HSE gives In3Ga3As2P4 (Cm) a calculated E_gap of 1.23 eV.
GGA-PBE predicts that C substituting for P in Ir2P (Fm-3m) (1 in 8) has a cell length a of 5.564 Å, an average of the 8 shortest interatomic distances from the doping site of 2.337 Å and a relative variation of the volume per atom of -1.388 %.
LDA predicts that a (10-10)-oriented surface of MgPdO2 (R-3m) (4.4 Å thick film) (remark: doubtful: it includes the strain energy of another functional's geometry) has a surface formation energy of 1.33 J m⁻².
GGA-PBEsol predicts that the (11-20) surface of CaSiGe (R3m) (5.8 Å film) has a workfunction of 3.61 eV.
HSE06@PBE gives a (10-11)-oriented surface of ilmenite LiNbO3 (17.3 Å thick film) a calculated E_gap of 5.59 eV. In experiments on bulk LiNbO3 (R3c), the band gap is 3.76 eV (powder, diffuse reflectance).
GGA-PBEsol predicts that Bi substituting for Zn in LiNbO3-type ZnGeO3 (R3c) (25% Bi) has a calculated largest gap near EF of 1.103 eV and a calculated energy separation between the highest filled and lowest empty states of 0.000 eV.
GGA-PBEsol predicts that a neutral Sn vacancy (V_Sn) in a sheet of SnPtSe4 (in-plane strain εxx = εyy = -2%, 36 atoms per cell) has an out-of-plane distance between the outermost atoms of 3.021 Å, a mean outward displacement of first-shell atoms from the defect site of -0.203 Å and a maximum change in position of a host atom of 0.552 Å.
PET-MAD-S 1.6 (machine-learned potential) gives a (11-20)-oriented surface of SrAgCuSi (R3m) (4.2 Å thick film) a surface formation energy of 0.88 J m⁻².
GGA-PBEsol predicts that Hf3Ti3Mo2N4 (C2) has an atomic volume of 13.4 Å3/atom.
GGA-PBEsol predicts that WGeSi (I4mm) (remark: without LO-TO splitting) has an ω_max(Γ) of 372 1/cm.
GGA-PBEsol predicts that SrLiSn (P63/mmc) has an E_form of -0.58 eV/atom.
MEAM (force field) predicts that a (1 1 0)-oriented surface of body-centered cubic Nb (4.6 Å thick film) has a surface formation energy of 2.16 J m⁻². Experimentally, Nb (Im-3m) has a mean surface energy of 2.1 J/m² (high temperature, printed temperature unit doubtful).
PET-OMAD-S (machine-learned potential) predicts that AgHf2N3 (R-3m) has an elastic stiffness constant C44 of 56.01 GPa and a VRH Poisson's ratio of 0.312.
GGA-PBEsol gives the (110) surface of β-HgS (F-43m) (4.2 Å film) an ionisation energy of 5.52 eV. When HgS (phase not stated) is measured, the ionisation energy is 5.9 eV (photoelectric threshold).
GGA-PBE predicts that a (1 1 0)-oriented surface of δ-TiN (7.5 Å thick film) has a workfunction of 3.05 eV. In experiments on TiN (Fm-3m), the work function is 3.75 eV.
GGA-PBEsol gives N at the C position (N_C) (site 5 of 5) in Hf2Si3C5 (P3m1) (1/15 substitution) (remark: doubtful: the moment doesn't fit the electron count, so bands are partly filled on this k-mesh) a net μ_spin per cell of 0.779 μ_B and a maximum atom-resolved spin moment of 0.075 μ_B.
rev-vdW-DF2 predicts that a neutral O vacancy (next to 2 Hf) in Pb2HfTiO6 (Pm) (30-atom cell) has a calculated largest gap near EF of 1.401 eV and a calculated energy separation between the highest filled and lowest empty states of 0.615 eV.
PBEsol+D3 predicts that the (0001) surface of α-quartz SiO2 (P3221) (10.9 Å film) has a calculated Eg (direct) of 3.978 eV. In experiments on bulk SiO2 (P42/mnm), the optical gap is 8.75 eV (single crystal, 290 K, optical absorption threshold).
LDA (VWN) gives Fe3Co (R-3m) an average DOS within approximately ±0.4 eV of the Fermi level of 0.957 states/eV per atom, a degree of spin polarisation around EF of -6.83 % and a maximum atom-resolved spin moment of 2.358 μ_B.
PET-OMAD-S (machine-learned potential) predicts that WTiO4 (I-4m2) (remark: without LO-TO splitting) has an ω_max(Γ) of 653 1/cm.
r2SCAN+D3(BJ)-ATM predicts that BaThTe4 (C2/m) has an average DOS within approximately ±0.4 eV of the Fermi level of 0.109 states/eV per atom.
GGA-PBE gives CSi2 (C2/m) an average DOS within approximately ±0.4 eV of the Fermi level of 0.179 states/eV per atom.
GGA-PBEsol predicts that ZnCr2O4 (Fd-3m) (remark: not the ground state) has a cell length a of 8.310 Å. Experiment gives it a = 8.328 Å (spinel).
GGA-PBE predicts that a neutral N vacancy (V_N) (site 2 of 6) in InGa4AlN6 (P3m1) (36-atom supercell) has a mean outward displacement of first-shell atoms from the defect site of -0.042 Å and a maximum change in position of a host atom of 0.083 Å.
PET-OMAD-S (machine-learned potential) predicts that TaSiC2 (P3m1) has a Voigt–Reuss–Hill shear modulus of 82.40 GPa, a Hill-averaged Young's modulus of 218.3 GPa, an elastic stiffness constant C11 of 353.3 GPa, an elastic stiffness constant C12 of 114.4 GPa, an elastic stiffness constant C13 of 139.5 GPa and an elastic stiffness constant C33 of 380.9 GPa.
PBE+D3(BJ) predicts that BiSbSe3 (Cm) has an average spacing between adjacent layers of 9.126 Å.
GGA-PBE gives CsKCd2Cl6 (Fm-3m) (remark: doubtful: it includes the strain energy of another functional's geometry) an excess enthalpy over a mechanical mixture of Pm-3m CsCdCl3 and Pm-3m KCdCl3 of 1.022 meV atom⁻¹.
PBE0@PBE gives a (0 1 0)-oriented surface of Zn2SSe (Pmc21) (20.2 Å thick film) (remark: doubtful: differences from other cells or methods may come from unequal k-meshes, smearings or other settings) a calculated Eg (direct) of 3.505 eV.
PBE+D3(BJ) gives a neutral S vacancy (site 1 of 4) in WMoS4 (P-3m1) (48-atom cell) a mean outward displacement of first-shell atoms from the defect site of -0.046 Å and a maximum change in position of a host atom of 0.052 Å.
MACE-MPA-0 (machine-learned potential) gives a neutral Ga vacancy in LaGa2 (P6/mmm) (24-atom cell, Ga-rich) an energy of formation of 1.80 eV.
PBEsol+D3(BJ) predicts that a two-dimensional (2D) nanosheet of SnGeSe4 (C2/m) (2L) has an ionisation energy of 5.55 eV.
GGA-PBE predicts that ilmenite MgTiO3 has an atomic volume of 10.5 Å3/atom. Experiment gives MgTiO3 (R-3) a volume of 10.26 Å³/atom (diffraction).